{"compound": "niobium tin sulfide NbSn3S8", "system": "Nb-site Ta in a sheet, site fraction 1/4", "method": "HSE06 hybrid DFT", "computed widest gap near the Fermi level [eV]": 0.565}
{"compound": "intermetallic Cu6Zn", "space_group": "R-3", "system": "(10-11) slab, 4.2 Å thick film", "method": "GGA-PBEsol", "surface energy [J/m²]": 1.96}
{"compound": "Ti6CoS2", "space_group": "P-62m", "system": "(10-10) surface, 17.3 Å film", "method": "r2SCAN meta-GGA", "density of states within about 0.2 eV of the Fermi level [states/eV per atom]": 0.660, "spin polarisation near the Fermi level [%]": 11.30, "largest spin moment on one atom [μB]": 0.940}
{"compound": "CaAu2GaAl", "space_group": "I-4m2", "system": "(100) surface, 8.3 Å film", "method": "AM05", "remark": "doubtful: it includes the strain energy of another functional's geometry", "surface energy [J/m²]": 1.12}
{"compound": "CsK3Ta3BiO12", "space_group": "R-3m", "method": "r2SCAN meta-GGA", "remark": "doubtful", "hole mass (harmonic mean over directions) [m_e]": 1.483}
{"compound": "Ti2Ru3IrAl2", "space_group": "P4/mmm", "system": "neutral Ti vacancy, 32-atom cell, from the pure elements", "method": "MS1", "remark": "doubtful: it includes the strain energy of another functional's geometry", "defect formation energy [eV]": 5.62}
{"compound": "A-type lanthanum oxide", "system": "(10-11) slab, 5.9 Å thick film", "method": "HSE06 hybrid DFT", "surface energy [J/m²]": 0.94}
{"compound": "intermetallic Pd8Cu", "space_group": "I4/mmm", "method": "r2SCAN+SOC", "computed band gap [eV]": 0.00}
{"compound": "ordered KMgAs0.5Sb0.5", "space_group": "P4mm", "method": "DD-RSH-CAM", "computed band gap [eV]": 1.95}
{"compound": "CrAl7", "space_group": "Fm-3m", "method": "MS1", "density of states within about 0.4 eV of the Fermi level [states/eV per atom]": 0.399, "spin polarisation near the Fermi level [%]": 3.67, "largest spin moment on one atom [μB]": 3.325}
{"compound": "Pb2SSe", "space_group": "Pm", "method": "GGA-PBEsol", "computed gap between filled and empty levels [eV]": 0.181, "computed widest gap near the Fermi level [eV]": 0.264, "measured": "PbS0.5Se0.5 (alloy, Fm-3m): band gap = 0.33 eV (300 K)"}
{"compound": "LiSc2RuO6", "space_group": "P21/c", "method": "PBEsol+DMFT", "remark": "not the ground state", "largest lasting moment of a d shell in the paramagnet [μB]": 2.346, "largest instantaneous moment of a d shell [μB]": 2.663}
{"compound": "perovskite strontium ferrate(IV)", "method": "HSE06 hybrid DFT", "net moment [μB per atom]": 0.80, "measured": "saturation moment per atom = 0.7 μB (in a saturating field, 4 K, pulsed-field magnetization along [111])"}
{"compound": "lanthanum palladium gold phosphide La2Pd3AuP4", "space_group": "C222", "system": "P-site Se (site 2 of 3), site fraction 1/12", "method": "GGA-PBEsol", "substitution energy [eV]": 0.53}
{"compound": "TiTa5", "space_group": "P21/m", "system": "Mo substituting for Ti, 1 in 4", "method": "HSEsol", "density of states within about 0.4 eV of the Fermi level [states/eV per atom]": 1.076}
{"compound": "ordered Cs0.5K0.5ZnAs", "space_group": "P-3m1", "system": "(11-20) slab, 4.2 Å thick film", "method": "r2SCAN meta-GGA", "electron affinity [eV]": 1.51}
{"compound": "barium titanium sulfide BaTiS4", "space_group": "C2/c", "system": "Ti-site Zr, site fraction 1/8", "method": "DFT-LDA", "remark": "doubtful: it includes the strain energy of another functional's geometry", "substitution energy [eV]": -0.41}
{"compound": "Ge7S2Se2Te3", "space_group": "Cm", "system": "neutral Ge self-interstitial, calculated in a cell of 56 atoms", "method": "HSE06 hybrid DFT", "computed gap between filled and empty levels [eV]": 0.000}
{"compound": "intermetallic Sc2ZnGa", "space_group": "Fm-3m", "system": "(110) slab, 9.3 Å thick film", "method": "HSE06 hybrid DFT", "remark": "doubtful: it includes the strain energy of another functional's geometry", "surface energy [J/m²]": 1.40}
{"compound": "MnHfF6", "space_group": "Fm-3m", "method": "r2SCAN+rVV10", "computed widest gap near the Fermi level [eV]": 3.830, "computed gap between filled and empty levels [eV]": 3.830}
{"compound": "SnGe3O8", "space_group": "P2/m", "system": "neutral O vacancy (site 4 of 4), 48-atom cell, from the pure elements", "method": "r2SCAN+D3(BJ)", "defect formation energy [eV]": 5.28}
{"compound": "cesium rhodium oxide Cs4RhO4", "space_group": "I4/m", "system": "(100) slab, 4.3 Å thick film", "method": "GGA-PBEsol", "remark": "not the ground state", "net moment [μB per atom]": 0.33}
{"compound": "Hf4C2AsTe", "space_group": "P-6m2", "system": "(11-20) slab, 3.4 Å thick film", "method": "HSE12s", "density of states within about 0.2 eV of the Fermi level [states/eV per atom]": 0.453}
{"compound": "Ba2In2O5", "space_group": "C2/m", "system": "(001) surface, 11.9 Å film", "method": "HISS", "computed band gap [eV]": 3.36, "measured": "Ba2In2O5 (Ima2): optical gap = 2.94 eV (at an unstated temperature, by diffuse reflectance spectroscopy, on a polycrystal)"}